Calculated properties

Within r2SCAN+D3(BJ), a substitutional Pb impurity at the In site in GaInO3 [R3c, No. 161] (25% Pb) is found to have a highest spin magnetic moment among all atomic sites of 0.207 μ_B.
Within r2SCAN+rVV10, rhombohedral Br3Cr is found to have a highest spin magnetic moment among all atomic sites of 3.045 μ_B. Experiment gives Br3Cr (R-3) an ordered moment of 2.74 μB (rhombohedral layered, for Cr, 6 K, neutron powder diffraction).
AlAs2FeO6 [R3m, No. 160] was studied in DFT (LDA), where its highest spin magnetic moment among all atomic sites equals 4.101 μ_B.
The (110) facet of Fe3Si [Fm-3m, No. 225] (5.9 Å film) was studied in DFT-PBEsol, where its highest spin magnetic moment among all atomic sites equals 2.544 μ_B.
Within DFT-PBE, the (11-20) facet of MnSe5Zn4 [R3m, No. 160] (8.2 Å film) is found to have a highest spin magnetic moment among all atomic sites of 4.186 μ_B.
Within DFT-PBEsol, the (100) facet of NbO4V [Imm2, No. 44] (3.9 Å film) is found to have a highest spin magnetic moment among all atomic sites of 1.109 μ_B.
Within DFT (r2SCAN), a neutral Ti vacancy in cubic SrTiO3 [Pm-3m] (35-atom cell) is found to have a highest spin magnetic moment among all atomic sites of 0.317 μ_B.
Within DFT-PBEsol, the (11-20) facet of AgCrSe2 [R3m, No. 160] (7.5 Å film) is found to have a highest spin magnetic moment among all atomic sites of 3.333 μ_B.
Within PBEsol+D3, a substitutional Ba impurity at the La site (site 2 of 2) in AuLa4LiO8 [Cmmm, No. 65] (1 in 8) is found to have a highest spin magnetic moment among all atomic sites of 0.064 μ_B.
Within PBE0, Cu2FeS4Sn [Fmm2, No. 42] is found to have a highest spin magnetic moment among all atomic sites of 3.283 μ_B.
A neutral S vacancy in Hf3SSe5 [P3m1, No. 156] (63-atom cell) was studied in DFT-PBE, where its highest spin magnetic moment among all atomic sites equals 0.000 μ_B.
Within DFT (LDA), a 2D sheet of pyrochroite H2MnO2 (1 layer) (remark: not the ground state) is found to have a highest spin magnetic moment among all atomic sites of 4.355 μ_B.
FeHSe2 [Pnnm, No. 58] (under +0.8% of biaxial strain in the (001) plane (on the ordered crystal's own axes)) was studied in DFT (r2SCAN), where its highest spin magnetic moment among all atomic sites equals 0.810 μ_B.
Within PBE+U, CrO2Sr [P4/mmm, No. 123] is found to have a highest spin magnetic moment among all atomic sites of 3.399 μ_B.
TiFeCl6 [R3] was studied in DFT (LDA), where its highest spin magnetic moment among all atomic sites equals 3.521 μ_B.
A 2D sheet of MnPS3 [C2/m, No. 12] (1 layer) was studied in optB88-vdW (remark: not the ground state), where its highest spin magnetic moment among all atomic sites equals 4.471 μ_B.